Simulation summary

At the r2SCAN meta-GGA level, BeF2 (space group I-4m2) shows a cell volume per atom of 13.5 Å^3/atom. As measured, BeF2 (P6222) has a volume of 12.43 Å³/atom (diffraction).

According to HSE06 hybrid DFT, Al2BeSe4 (space group I-4) has a calculated smallest direct band-gap energy E_g,dir of 3.28 eV.

At the PBEsol+DMFT at 600 K, paramagnetic level, LaMn6SiO12 (space group R-3) (double counting: following, kelvin: 600) shows a charge gap of the paramagnetic DMFT solution of 0.0 eV, a largest long-time local moment (z component, paramagnetic DMFT) of 4.2 μ_B and a largest instantaneous local magnetic moment along one axis from DMFT of 4.26 μ_B.

According to DFT (PBE), MoWC2 (space group P-6m2) has a K_0 of 367 GPa. In the lab, Mo0.5W0.5C (alloy, P-6m2) shows a bulk modulus of 399.9 GPa (in situ high-pressure XRD).

At the LDA against the same mixture level, WTa3C3 (space group R3m) (compare: mixture) shows a formation energy with respect to competing phases (LDA) of 23 meV/atom.

According to r2SCAN meta-GGA, LuScB8 (space group Cmmm) has a D_calc of 5.32 g cm⁻³, an E_hull (compound itself excluded from the hull) of 15 meV/atom, an E_coh per atom of 6.35 eV per atom and a total density of states (TDOS) at E_F of 0.11 per eV per atom.

According to DFT (PBE), NaCrS2 (space group P63mc) has a largest local moment of 2.66 μ_B, a μ_0M of 0.00 T and an energy by which FM order is favored over the best competing order of -8 meV per magnetic atom. Measurements on NaCrS2 (O3-type layered, rhombohedral, R-3m) find an ordered moment of 3 μB (for Cr, quoted experimental value).

According to r²SCAN+U, CoSr2O4 (space group Ama2) has a largest local moment of 2.98 μ_B, a μ_0M of 0.00 T and an energy by which FM order is favored over the best competing order of -4 meV per magnetic atom.

According to PBEsol+DMFT at 600 K, kieserite-type CoSeO4·H2O has a percentage of magnetic-ion-derived states at the poorer edge of the DMFT gap E_g, reported as 0 if E_g is zero or set by a wide band of 24 % and an average long-lived magnetic moment of the Co atoms from DMFT of 2.9 μ_B.

According to r²SCAN+rVV10, SrLi4As2 (space group R-3m) has a net spin moment of 0.00 Bohr magnetons per atom.

According to r²SCAN+U+rVV10, MnH3P2O8 (space group P-1) (remark: the magnetic order is undecided) has a largest local moment of 3.30 μ_B, a μ_0M of 0.30 T and an energy by which FM order is favored over the best competing order of 0.0 meV per magnetic atom.

At the r2SCAN meta-GGA level, Li2MnTeO6 (space group R-3) shows a D_calc of 4.70 g cm⁻³, an E_hull (compound itself excluded from the hull) of -30 meV/atom and an E_coh per atom of 4.38 eV per atom.

According to r2SCAN meta-GGA, Ga9Ni11 (space group P4/m) (without spin polarization) has a cell volume per atom of 11.8 Å^3/atom.

At the r2SCAN meta-GGA level, CuY2LiTe4 (space group Pmc21) shows a net spin moment of 0.00 Bohr magnetons per atom.

According to r²SCAN+rVV10, Na3P7 (space group R3c) has an E_form of -0.36 eV per atom.

According to r2SCAN meta-GGA, AlNdH6 (space group R-3) has an E_form of -0.38 eV per atom.

According to r2SCAN meta-GGA, PbCl2 (space group P42/mnm) has a D_calc of 4.57 g cm⁻³, an E_hull (compound itself excluded from the hull) of 44 meV/atom and an E_coh per atom of 3.16 eV per atom. Measurements on PbCl2 (Pnma) find a density of 5.85 g/cm³ (specific gravity) and a cohesive energy of 2.7 eV per atom.

According to r²SCAN+rVV10, SrI2O6 (space group P-3c1) has a D_calc of 4.73 g cm⁻³, an E_hull (compound itself excluded from the hull) of 77 meV/atom and an E_coh per atom of 3.56 eV per atom. Measurements on SrI2O6 (P-1) find a density of 5.04 g/cm³.

At the DFT (PBE) level, CeIr3B (space group Pm-3m) shows a net spin moment of 0.03 Bohr magnetons per atom.

At the r2SCAN meta-GGA level, tetragonal WPbO4 (remark: without LO-TO splitting) shows a highest-frequency Γ mode without LO–TO splitting of 918 cm-1. Measurements on it find a highest zone-centre phonon of 905 cm⁻¹ (scheelite, Ag W-O stretch, Raman).

At the HSE06 hybrid DFT level, Tl3KF6 (space group Fm-3m) shows a net spin moment of 0.00 Bohr magnetons per atom.

According to r²SCAN+rVV10, Rb2K2O3 (space group C2/m) has a D_calc of 3.24 g cm⁻³, an E_hull (compound itself excluded from the hull) of 45 meV/atom and an E_coh per atom of 2.87 eV per atom.

At the DFT (PBE) level, Ru4UThY2 (space group I-42m) shows a net spin moment of 0.00 Bohr magnetons per atom.

According to r²SCAN+rVV10, Sn3S13 (space group Cm) has a cell volume per atom of 24.4 Å^3/atom.

At the r2SCAN meta-GGA level, Tl3SiTe3 (space group R-3) shows a net spin moment of 0.00 Bohr magnetons per atom.

According to r²SCAN+rVV10, SnAg2BaTe4 (space group I222) has a cell volume per atom of 33.5 Å^3/atom.

At the r2SCAN meta-GGA level, Mn2Os (space group Cmcm) shows a largest local moment of 3.42 μ_B, a μ_0M of 0.00 T, an abs(P(E_F)) of 0.0 % and an energy by which FM order is favored over the best competing order of -298.8 meV per magnetic atom.

According to r²SCAN+rVV10, Ti5Sn2S12 (space group C2/m) has a D_calc of 3.47 g cm⁻³, an E_hull (compound itself excluded from the hull) of 32 meV/atom and an E_coh per atom of 4.88 eV per atom.

According to r2SCAN meta-GGA, HfTh2ZnP2N8 (space group P1) has a cell volume per atom of 13.6 Å^3/atom.

At the r2SCAN meta-GGA level, Si3B4O12 (space group Cmc21) shows an E_form of -2.73 eV per atom.

At the r²SCAN+U level, FeCo2Ba3O8 (space group P21/m) shows an E_form of -2.11 eV per atom.

According to DFT (PBE), TlNi4S4 (space group Cmmm) has an E_form of -0.33 eV per atom.